- Lu2CS (No. 194): LDA DOS within ~0.2 eV of EF 0.088 states/eV per atom
- Lu4Ba3O9 (No. 155): LDA (remark: doubtful: it includes the strain energy of another functional's geometry) formation enthalpy -3.58 eV/atom
- ordered Ba2Sb0.5P0.5 (No. 123): r²SCAN D_calc 4.631 g/cm3, average nearest-neighbor distance 3.381 Å, unit-cell edge length a 5.612 Å, c lattice constant 7.993 Å, ⟨d⟩ from the Sb site to its 8 NNs 3.548 Å
- Ni2CoFe (No. 123), under biaxial strain of +2% in the (001) plane, other dimensions fixed: OFR2 total magnetic moment per atom 1.44 μ_B/atom
- InScSe2 (No. 194): r²SCAN lowest ω_opt(Γ) (< 0 if imaginary) 35.39 cm⁻¹
- InSbS3 (No. 36): PBE0 computed E_gap 1.73 eV
- VPb2O4 (No. 139): optB86b-vdW total magnetic moment per atom 0.14 μ_B/atom
- RbHS (rubidium hydrogen sulfide) (No. 11): HSE06 computed minimum direct band gap 4.239 eV
- Ta3HfCN3 (No. 38): PBEsol compression modulus 321 GPa
- AuAgCu2 (No. 10): r²SCAN volume 14.7 Å³/atom
- As2Se3 (arsenic(III) selenide) (No. 164): HSE06+D3 computed E_gap 0.96 eV; vs expt.: As2Se3 (P21/c): band gap 1.99 eV (an indirect gap, at 10 K, by electroabsorption, on a single crystal)
- PtGe2 (platinum digermanide) (No. 58): PBEsol (remark: without LO-TO splitting) highest Γ-point phonon frequency 254 cm⁻¹
- orthorhombic palladium monosilicide, ε_biax = -1.2% in the (100) plane: optB88-vdW DOS within ~0.2 eV of EF 0.281 states/eV per atom
- SrGaAlS4 (P4/nbm): r²SCAN lowest ω_opt(Γ) (< 0 if imaginary) 58.72 cm⁻¹, average lattice thermal conductivity at room temperature 3.976 W m-1 K-1, in-plane (⊥ c) lattice thermal conductivity at room temperature 2.212 W m-1 K-1, c-axis lattice thermal conductivity at room temperature 7.505 W m-1 K-1, average lattice thermal conductivity of the isotopically pure crystal at room temperature 4.008 W m-1 K-1
- Si3C (P-4m2), +0.8% biaxial strain in the (001) plane: Tersoff (force field) (remark: doubtful: it relaxed to a cell whose proportions differ from the given one's by over 8%) volume 14.3 Å³/atom
- Sn6SSe4Te (P3m1): r²SCAN (remark: doubtful: this method may have relaxed the cell to another structure than the given one) computed E_gap 0.26 eV
- GaInSSe (No. 31): PBEsol volume 22.8 Å³/atom
- GaAl2N3 (I4/mmm), -1.6% biaxial strain in the (001) plane: r²SCAN (remark: without LO-TO splitting) highest Γ-point phonon frequency 735 cm⁻¹
- AgBC4N4 (silver tetracyanoborate) (No. 215): PBEsol lowest ω_opt(Γ) (< 0 if imaginary) 54.88 cm⁻¹, orientationally averaged electronic relative permittivity εr,∞ 2.632, directionally averaged long-wavelength refractive index 1.622, ne − no 0.000
- SnCuZnSiAs4 (No. 82): LDA DOS within ~0.4 eV of EF 0.333 states/eV per atom, formation energy referenced to the I-42m phases of Zn2SnSiAs4 and Cu2SnSiAs4 12.10 meV atom⁻¹, modulus of rigidity (Hill average) 26.85 GPa, polycrystalline Young's modulus (Hill) 71.94 GPa, ω_max(Γ) of the simulation cell 404.6 cm⁻¹, Poisson's ratio νH in the Hill approximation 0.340
- Bi2TlO4F (C2/m): LDA (remark: doubtful: it includes the strain energy of another functional's geometry) formation enthalpy -1.56 eV/atom
- LiN3 (lithium azide) (No. 12): r²SCAN volume 10.7 Å³/atom
- SrFe2C2 (I4/mmm): HISS lowest ω_opt(Γ) (< 0 if imaginary) -278.2 cm⁻¹
- Al2GaInP4 (No. 38): PET-OMAD-S (machine-learned potential) modulus of rigidity (Hill average) 37.76 GPa, polycrystalline Young's modulus (Hill) 97.32 GPa, Poisson's ratio νH in the Hill approximation 0.289, hardness (Vickers, empirical estimate) 5.701 GPa, longitudinal sound speed in the polycrystalline material 6.034 km s⁻¹, speed of sound (shear waves, polycrystal) 3.288 km s⁻¹
- VBa2O4 (No. 139), ε_biax = +3% in the (100) plane: HSE06 lowest ω_opt(Γ) (< 0 if imaginary) -197.1 cm⁻¹
- SbAsS3 (No. 31): rVV10 (remark: doubtful: two programs disagree under rVV10) CBM effective mass 0.45 m_e
- InGeS (No. 129), same cell size and shape as YGeS: AM05+U DOS within ~0.2 eV of EF 0.367 states/eV per atom
- BiSbSTe2 (No. 8), [010] axis strained uniaxially by +2%: r2SCAN+D3(BJ) strain energy 2.309 meV atom⁻¹, uniaxial stress σ (positive in tension) 1.195 GPa
- Ca2AuAs (Fm-3m): MS2 formation enthalpy -0.93 eV/atom
- IrNaSe2 (No. 160): PBEsol compression modulus 63 GPa
- Mg4BaGeSi2 (No. 123): SG4 volume 22.4 Å³/atom
- VGeO4 (No. 82), [001] axis strained uniaxially by -1%: PET-OMat-S (machine-learned potential) (remark: without LO-TO splitting) highest Γ-point phonon frequency 871 cm⁻¹